Calculated properties

According to DFT-PBE, CoPd (P-3m1) has a net magnetic moment μ of 1.1 μB per atom. When CoPd (phase not stated) is measured, the saturation moment per atom is 1.16 μB. At the MACE-MPA-0+D3(BJ) (machine-learned potential) level, BaTiO2S (Pmm2) (ε_biax = -0.8% in the (010) plane) shows an energy relative to the unstrained structure of 1.272 meV atom⁻¹ and an average in-plane stress (tensile positive) of -1.482 GPa. At the PET-OMAD-S (machine-learned potential) level, YCd4SbO4 (P4/mmm) shows a lowest zone-center optical phonon frequency (negative if imaginary) of 45.09 cm-1. According to DFT-PBEsol, a free-standing 2D crystal of WSSe has an average nearest-neighbor distance of 2.456 Å, a thickness t measured between outermost atomic centres of 3.350 Å, a lattice parameter a of 3.167 Å and a ⟨d⟩ from the W site to its 6 NNs of 2.481 Å. According to DFT-PBEsol, TiIn3O6 (R3) (+1.2% uniaxial strain parallel to [11-20]) has a mean density of states in a window of roughly ±0.2 eV centred on E_F of 0.319 states/eV per atom, a DOS spin polarization near E_F of 36.51 %, a maximum site-projected spin moment of 0.226 μB, an energy relative to the unstrained structure of 0.931 meV atom⁻¹ and a uniaxial stress (tension positive) of 2.002 GPa. According to DFT (LDA), Sr2ZrPbO6 (P4/mmm) (in the Sr2ZrTiO6 lattice) has a conduction-band effective mass of 0.34 m₀. According to TPSS, vacancy-ordered double perovskite Cs2GeCl6 (Fm-3m) has a volume per atom of 33 A^3/atom. In the lab, it shows a volume of 29.56 Å³/atom (diffraction). According to DFT-PBEsol, MgGeN2 (R3m) (ε_biax = +1.6% in the (0001) plane) (remark: doubtful: the gap is so narrow that the bands may be crossed or inverted) has a computed bandgap of 0.0 eV. Experimentally, MgGeN2 (Pna21) has a band gap of 4.28 eV (film, optical transmittance). According to PET-OMat-S (machine-learned potential), NiCo2S4 (Fd-3m) has a volume per atom of 15 A^3/atom. According to DFT-HSE06, In3GaSbP3 (R3m) (-1.5% biaxial strain in the (0001) plane, other dimensions held) has a computed direct band gap of 0.882 eV. According to SCAN, AlGaS3 (R32) (remark: doubtful: it includes the strain energy of another functional's geometry) has a formation energy per atom of -0.9 eV per atom. At the DFT (LDA) level, ScB5N6 (P-6m2) (remark: doubtful: it includes the strain energy of another functional's geometry) shows a formation energy per atom of -0.6 eV per atom. According to LAK, GaB2N2As (P3m1) has a mean density of states in a window of roughly ±0.2 eV centred on E_F of 0.020 states/eV per atom. According to DFT-PBEsol, CuTaO3 (R-3c) has a volumetric mass density of 8.898 g/cm3, an average nearest-neighbor distance of 1.976 Å, a lattice parameter a of 5.163 Å, a c of 14.19 Å and a ⟨d⟩ from the Cu site to its 6 NNs of 2.416 Å. According to DFT-PBE, cristobalite-type BPO4 ([110] axis strained by -1.5%, remaining dimensions unchanged) has a conduction-band effective mass of 0.58 m₀. According to DFT (LDA), ordered W0.5Mo0.5S2 (P-6m2) has a volume per atom of 17 A^3/atom. According to PET-OMat-S (machine-learned potential), BaCr2SnO6 (P4/mmm) has a Hill shear modulus of 72.54 GPa, an aggregate Young's modulus Y (VRH) of 187.4 GPa, an elastic stiffness constant C11 of 219.4 GPa, an elastic stiffness constant C12 of 114.4 GPa, an elastic stiffness constant C13 of 99.22 GPa and an elastic stiffness constant C33 of 289.0 GPa. At the PET-OMat-S (machine-learned potential) level, CoAg (Pm-3m) shows a formation energy per atom of 0.5 eV per atom. According to DFT-PBE, HfWV2O8 (Cmmm) (spins alternating (001) planes) has a volumetric mass density of 7.307 g/cm3 and an average nearest-neighbor distance of 1.973 Å. At the GW (G₀W₀@PBE) level, KTaO3 (Pm-3m) shows a computed bandgap of 3.3 eV. When it is measured, the band gap is 3.5 eV (perovskite, approximate). At the DFT-PBEsol level, ordered Hf0.75Zr0.25O2 (Pmm2) (ε_biax = +3% in the (010) plane) shows a computed bandgap of 4.3 eV. According to DFT-PBEsol, HfSnO4 (P21/c) has a minimum pair distance r_min around Sn sites of 2.056 Å. At the AM05 level, w-InN (remark: doubtful) shows an elastic stiffness constant C44 of 40.88 GPa, a ν_VRH of 0.325, an empirical-model Hv of 7.121 GPa, a polycrystalline longitudinal sound velocity of 5.199 km s⁻¹, a speed of sound (shear waves, polycrystal) of 2.646 km s⁻¹ and a Debye temperature derived from elastic moduli of 351.2 K. In experiments on it, the Vickers hardness is 11.2 GPa and the Debye temperature is 660 K (298 K). In experiments on InN (P63mc), the C44 is 55 GPa (film, grazing-incidence inelastic x-ray scattering). According to DFT-PBE, wurtzite GaP (ε_biax = -1% in the (0001) plane) has a computed bandgap of 1.4 eV. When GaP (P63mc) is measured, the band gap is 2.19 eV (nanostructure, film, 10 K, photoluminescence excitation). At the DFT-PBEsol level, rhombohedral LaGaO3 (R-3c) shows an E − E(Pm-3m) of -50.73 meV atom⁻¹. At the LAK level, Co6ZnGeC2 (P4/mmm) shows a mean density of states in a window of roughly ±0.2 eV centred on E_F of 0.568 states/eV per atom. According to DFT-PBEsol, spinel CoRh2O4 (+2% equibiaxial strain in (001), other strain components zero) has a net magnetic moment μ of 0.0 μB per atom. At the DFT-PBEsol level, a sheet of SnGe5Te3Se3 shows a computed bandgap of 0.6 eV. According to DFT-PBEsol, wurtzite InSb has a volumetric mass density of 5.673 g/cm3, an average nearest-neighbor distance of 2.820 Å, a lattice parameter a of 4.597 Å, a c of 7.566 Å and a ⟨d⟩ from the Sb site to its 4 NNs of 2.823 Å. In the lab, InSb (F-43m) shows a density of 5.775 g/cm³ (298 K). In the lab, InSb (P63mc) shows a = 4.571, c = 7.522 Å (nanostructure, X-ray diffraction). At the DFT-r2SCAN level, Hf4Ni7Ge6 (Im-3m) (+4.5% equibiaxial strain in (001), other strain components zero) (remark: doubtful) shows an energy relative to the unstrained structure of 60.09 meV atom⁻¹. According to DFT-PBEsol, Zn3S2Se (P3m1) (at 1.5 gigapascals) (remark: without LO-TO splitting) has a highest-frequency Γ mode without LO–TO splitting of 340 cm-1. At the PBE+D4 level, Ga2NP (P3m1) (ε_biax = -3% in the (0001) plane) shows a volume per atom of 15 A^3/atom.